* Al2SrS4 in Cccm, no. 66, tin at the aluminum position (Sn_Al), 1 in every 12 substituted: CAM-B3LYP (remark: doubtful) calculated largest spacing between adjacent energy levels near the Fermi level 3.604 eV
* InK6Te4Cl in P63mc, no. 186, iodine at the tellurium position (I_Te) (4-fold site), 1 in every 8 substituted: MS0 calculated largest spacing between adjacent energy levels near the Fermi level 1.754 eV, calculated occupied-unoccupied gap 0.305 eV
* FeLa2LiO6 in R-3, no. 148, platinum at the lithium position (Pt_Li), 1 in every 4 substituted: HSE06 (remark: not the ground state) calculated largest spacing between adjacent energy levels near the Fermi level 2.107 eV, calculated occupied-unoccupied gap 2.107 eV, total spin moment per cell 15 Bohr magnetons, maximum atom-resolved spin moment 3.363 Bohr magnetons
* TeS in P212121, no. 19, neutral sulfur vacancy (V_S) (site 1 of 2), 32-atom host supercell: MN12-SX calculated largest spacing between adjacent energy levels near the Fermi level 1.458 eV, calculated occupied-unoccupied gap 1.458 eV
* kesterite ZnCu2GeTe4, vanadium at the germanium position, 1 in every 4 substituted: HSE06 (remark: doubtful: the moment doesn't fit the electron count, so bands are partly filled on this k-mesh) calculated largest spacing between adjacent energy levels near the Fermi level 0.601 eV, calculated occupied-unoccupied gap 0.000 eV, total spin moment per cell 1.748 Bohr magnetons, maximum atom-resolved spin moment 2.099 Bohr magnetons
* Cd2ZnS3 in Cm, Se substituting for S (site 5 of 6), 1 in 18: TASK calculated largest spacing between adjacent energy levels near the Fermi level 2.867 eV, calculated occupied-unoccupied gap 2.867 eV
* SnS2 in I-42d, no. 122, bismuth at the tin position (Bi_Sn), 1 in every 10 substituted: LAK calculated largest spacing between adjacent energy levels near the Fermi level 1.493 eV, calculated occupied-unoccupied gap 0.612 eV [expt.: undoped SnS2 (P-3m1): band gap 2.17 eV]
* MoNCl3 in P-1, no. 2, neutral nitrogen vacancy (V_N) (site 2 of 2), 40-atom host supercell: HSE06 calculated largest spacing between adjacent energy levels near the Fermi level 0.993 eV, calculated occupied-unoccupied gap 0.494 eV, total spin moment per cell 3 Bohr magnetons
* Ba2BiTaO6 in R-3, W substituting for Ta, 1 in 4: HSE06 calculated largest spacing between adjacent energy levels near the Fermi level 1.614 eV, calculated occupied-unoccupied gap 1.316 eV, total spin moment per cell 1 Bohr magnetons, maximum atom-resolved spin moment 0.731 Bohr magnetons [expt.: Ba2BiTaO6 (R-3): band gap 3.2 eV (film, 40 nm, optical absorption)]
* Pt3SeS5, copper at the platinum position (Cu_Pt) (next to 6 S) in a sheet, 1 in every 9 substituted: HISS calculated largest spacing between adjacent energy levels near the Fermi level 1.085 eV, calculated occupied-unoccupied gap 1.000 eV, total spin moment per cell 1 Bohr magnetons, maximum atom-resolved spin moment 0.243 Bohr magnetons
* GaIn3Se2S2 in P3m1, no. 156, tin at the indium position (Sn_In) (site 4 of 6), 1 in every 18 substituted: r²SCAN+D3(BJ) calculated largest spacing between adjacent energy levels near the Fermi level 0.762 eV, calculated occupied-unoccupied gap 0.000 eV
* SiO2 in Pmma, neutral O vacancy (site 1 of 4), 36-atom cell: r2SCAN calculated largest spacing between adjacent energy levels near the Fermi level 5.908 eV, calculated occupied-unoccupied gap 5.908 eV [expt.: undoped SiO2 (quartz, P3121): band gap 9.0 eV (approximate)]